First-principles data

Experiment gives unstrained SnO2 (P42/mnm) a highest zone-centre phonon of 781 cm⁻¹ (Raman). According to DFT-LDA, rutile SnO2 (#136) (+1% biaxial strain in the (100) plane) (remark: without LO-TO splitting) has a highest zone-center phonon frequency of 739 cm-1.
According to r2SCAN+D3(BJ)-ATM, Zn2As3Br (#15) (remark: without LO-TO splitting) has a highest zone-center phonon frequency of 274 cm-1.
At the DFT (PBEsol) level, Ru3Zn (#187) (+1% biaxial strain in the (10-10) plane) (remark: without LO-TO splitting) shows a highest zone-center phonon frequency of 272 cm-1.
According to DFT (PBEsol), CuNbO3 (#12) (remark: without LO-TO splitting) has a highest zone-center phonon frequency of 877 cm-1.
According to MACE-MPA-0 (machine-learned potential), Nb3Al5 (Pmmm) (remark: without LO-TO splitting) has a highest zone-center phonon frequency of 362 cm-1.
At the DFT (PBEsol) level, Lu2BiTe (R-3m) (remark: without LO-TO splitting) shows a highest zone-center phonon frequency of 142 cm-1.
According to PET-OMAD-S (machine-learned potential), Hf3ZrC (Pm-3m) (remark: without LO-TO splitting) has a highest zone-center phonon frequency of 556 cm-1.
According to r2SCAN meta-GGA, BeMg3Te3S (#8) (remark: without LO-TO splitting) has a highest zone-center phonon frequency of 469 cm-1.
At the DFT (PBEsol) level, CuCd2GaSe4 (#82) (-3.6% biaxial strain in the (110) plane, other dimensions held) (remark: without LO-TO splitting) shows a highest zone-center phonon frequency of 270 cm-1.
At the PET-MAD-S 1.6 (machine-learned potential) level, Ti5AgAl4 (P4/mmm) (remark: without LO-TO splitting) shows a highest zone-center phonon frequency of 331 cm-1.
According to r2SCAN meta-GGA, Mn3Fe2 (P4/mmm) (remark: doubtful: it relaxed to a cell whose proportions differ from the given one's by over 8%; without LO-TO splitting) has a highest zone-center phonon frequency of 273 cm-1.
At the DFT (PBEsol) level, Ba3Sr3O2Se4 (#5) (remark: without LO-TO splitting) shows a highest zone-center phonon frequency of 244 cm-1.
At the HSE06 hybrid DFT level, Pt3ZnGa2 (#123) (remark: without LO-TO splitting) shows a highest zone-center phonon frequency of 199 cm-1.
At the PET-MAD-S 1.6 (machine-learned potential) level, Ni2B (I4/mcm) (remark: without LO-TO splitting) shows a highest zone-center phonon frequency of 483 cm-1.
According to r2SCAN meta-GGA, ScIrNiIn (#216) (remark: without LO-TO splitting) has a highest zone-center phonon frequency of 247 cm-1.
According to CHGNet 0.3.0 (machine-learned potential), Pt2AuZn3 (P4/mmm) (at 3 GPa) (remark: doubtful: it relaxed to a cell whose proportions differ from the given one's by over 8%; without LO-TO splitting) has a highest zone-center phonon frequency of 170 cm-1.
According to HSE06 hybrid DFT, SrLaKSSe2 (#63) (remark: without LO-TO splitting) has a highest zone-center phonon frequency of 248 cm-1.
According to PET-OMat-S (machine-learned potential), Ti4VC4 (I4/m) (on the lattice of Ti4HfC4) (remark: without LO-TO splitting) has a highest zone-center phonon frequency of 657 cm-1.
According to r2SCAN meta-GGA, CdRh2In (Fm-3m) (remark: without LO-TO splitting) has a highest zone-center phonon frequency of 189 cm-1.
At the MACE-MPA-0 (machine-learned potential) level, Ti4V2CN (#164) (remark: without LO-TO splitting) shows a highest zone-center phonon frequency of 594 cm-1.
At the DFT (PBEsol) level, gamma-CsPbI3 (Pnma) (-2.4% uniaxial strain along [100]) (remark: without LO-TO splitting) shows a highest zone-center phonon frequency of 116 cm-1.
According to r2SCAN meta-GGA, Cd7Se5Te2 (#160) (remark: without LO-TO splitting) has a highest zone-center phonon frequency of 197 cm-1.
According to PET-MAD-S 1.6 (machine-learned potential), delta-WC (+3% biaxial strain in the (11-20) plane, other dimensions held) (remark: without LO-TO splitting) has a highest zone-center phonon frequency of 548 cm-1.
According to HSE12s, GaSb3N3As (#156) (remark: doubtful: this method may have relaxed the cell to another structure than the given one; without LO-TO splitting) has a highest zone-center phonon frequency of 652 cm-1.